DFT results

Formula, Symmetry, Theory, Calculated band-gap energy [eV], expt.
RhSb₃ (rhodium triantimonide), "Im3̄, cubic", SCAN, 0.0, -
Ag2MoO4, Fd-3m, PBE+U, 1.9, "optical gap 3.38 eV (the highest of five samples, the lowest being 3.30 eV, at an unstated temperature, by diffuse reflectance, on a powder)"